First-principles data

We ran DFT-LDA on orthorhombic ordered KLiTe0.5S0.5 (Imma) and found that its transverse speed of sound in a polycrystal is 2.276 km/s and its elastic Debye temperature is 261.3 K.
We ran DFT (r2SCAN) on alpha-Zr and found that its resistivity from phonons at 300 K (in the basal plane) is 44.72 μΩ cm, its resistivity from phonons at 300 K (along c) is 38.08 μΩ cm, its electron-phonon coupling constant λ is 0.534 and its electrons' mean free path at 300 K is 3.931 nm. Measurements on it find a resistivity of 42.1 μΩ cm (hcp), a resistivity of 40 μΩ cm (α hcp) and an electron–phonon coupling constant of 0.41 (empirical value).
When B2 MgAu (-2.4% [001] uniaxial strain) is calculated with vdW-DF-cx, the volume is 17 Å³ per atom. In the lab, unstrained MgAu (Pm-3m) shows a volume of 17.31 Å³/atom (diffraction).
When rhombohedral LaCuSe2 (R-3m) is calculated with DFT (PBEsol), the lowest optical phonon at the zone centre (negative if imaginary) is 50.46 cm⁻¹.
We ran PET-OMat-S+D3(BJ) (machine-learned potential) on tetragonal GaAl2P2Sb (I-4m2) and found that its lowest optical phonon at the zone centre (negative if imaginary) is 69.80 cm⁻¹.
We ran DFT (PBEsol) on BAlSb2 (P-4m2) and found that its lowest optical phonon at the zone centre (negative if imaginary) is 72.32 cm⁻¹.
When cubic Pt (Fm-3m) is calculated with DFT (r2SCAN), the bulk modulus is 273 GPa. Measurements on it find a bulk modulus of 278.3 GPa (300 K).
When TiCuAl2 (P-6m2) is calculated with DFT (PBEsol), the lowest optical phonon at the zone centre (negative if imaginary) is 125.6 cm⁻¹, the resistivity from phonons at 300 K (along c) is 95.34 μΩ cm and the electrons' mean free path at 300 K is 9.075 nm.
We ran DFT (PBEsol) on MoVN2 (P-6m2) (on the lattice of NbVN2) and found that its mean distance to the nearest neighbour is 2.110 Å and its mean distance from the Mo site to its 6 nearest neighbours is 2.141 Å.
When PtNiAl3 (P3m1) is calculated with PET-OMat-S (machine-learned potential), the volume is 15 Å³ per atom.
We ran DFT-LDA on cubic Li2CuPb (F-43m) and found that its elastic constant C44 is 54.86 GPa, its Poisson's ratio (Hill average) is 0.265, its longitudinal speed of sound in a polycrystal is 3.697 km/s, its transverse speed of sound in a polycrystal is 2.090 km/s and its elastic Debye temperature is 277.1 K.
We ran PET-OMAD-S (machine-learned potential) on PbTiO3 (P4mm) (+3% biaxial strain in the (001) plane, other dimensions held) and found that its energy relative to the unstrained cell is 21.02 meV/atom and its mean in-plane stress, positive in tension is 8.190 GPa.
When cubic SrF2 (Fm-3m) ((001) biaxial strain, ε = -3.6%) is calculated with PET-OMat-S (machine-learned potential), the volume is 16 Å³ per atom. When unstrained SrF2 (Fm-3m) is measured, the volume is 15.54 Å³/atom (diffraction).
When tetragonal TiTaNb2 (P4mm) (same cell size and shape as TiTaMo2) is calculated with DFT (PBEsol), the resistivity times mean free path, ρλ (in the basal plane) is 4.087 10⁻¹⁶ Ω m² and the resistivity times mean free path, ρλ (along c) is 5.466 10⁻¹⁶ Ω m².
When hexagonal TaN (P6_3/mmc) is calculated with DFT (PBEsol), the resistivity from phonons at 300 K (in the basal plane) is 15.63 μΩ cm, the resistivity from phonons at 300 K (along c) is 18.57 μΩ cm, the electron-phonon coupling constant λ is 0.368 and the electrons' mean free path at 300 K is 10.74 nm. Experiment gives TaN (ε, P-62m) a resistivity of 128 μΩ cm. Experiment gives TaN (ε, hexagonal B35) a resistivity of 128 μΩ cm.
We ran DFT (PBEsol) on cubic ordered Mo0.75W0.25 (Fm-3m) and found that its density of states within about 0.4 eV of the Fermi level is 0.601 states/eV per atom, its shear modulus (Hill average) is 134.8 GPa, its Young's modulus (Hill average) is 350.7 GPa, its highest zone-centre vibration of the computed cell is 228.8 cm⁻¹, its energy of mixing from Mo and W in the Im-3m structure is -4.823 meV/atom and its Poisson's ratio (Hill average) is 0.300.
We ran GW (G0W0 from LDA) on antifluorite Li2Te and found that its theoretical band gap is 3.6 eV.
We ran GW (G0W0 from PBE) on trigonal Y2InN3 (P-3m1) (same cell size and shape as Sc2InN3) and found that its theoretical smallest direct gap is 2.345 eV.
When CuAu-ordered In0.5Ga0.5P (P-4m2) is calculated with DFT (PBE), the mean electron effective mass is 0.06 electron masses. In the lab, In0.5Ga0.5P (alloy, F-43m) shows an electron mass of 0.092 m_e (film, optically detected cyclotron resonance).
When tetragonal Rb2HgO2 (I4/mmm) is calculated with PET-OMat-S (machine-learned potential), the mean lattice thermal conductivity at 300 K is 1.030 W/(m K), the lattice thermal conductivity across the c axis at 300 K is 0.819 W/(m K), the lattice thermal conductivity along the c axis at 300 K is 1.452 W/(m K) and the mean lattice thermal conductivity at 300 K with a single isotope of each element is 1.032 W/(m K).
When zinc blende CdS ((111) biaxial strain, ε = -2.25%) is calculated with DFT (PBEsol), the bulk modulus is 68 GPa. Experiment gives unstrained CdS (wurtzite, P63mc) a bulk modulus of 62 GPa (298 K).
When monoclinic ordered MgTe0.75Se0.25 (Cm) is calculated with DFT (PBEsol), the mean distance from Te to its 4 nearest neighbours is 2.775 Å and the mean distance from Se to its 4 nearest neighbours is 2.619 Å.
When tetragonal ordered Sc0.5Al0.5N (P-4m2) ((001) biaxial strain, ε = +1%) is calculated with PET-OMAD-S (machine-learned potential), the volume is 12 Å³ per atom.
When MgCdGe2O6 (R3) is calculated with DFT (PBEsol), the hole mass (harmonic mean over directions) is 2.122 m_e, the shear modulus (Hill average) is 74.84 GPa, the Young's modulus (Hill average) is 195.3 GPa, the highest zone-centre vibration of the computed cell is 678.3 cm⁻¹, the energy of mixing from CdGeO3 and MgGeO3 in the R-3 structure is 13.60 meV/atom and the Poisson's ratio (Hill average) is 0.305.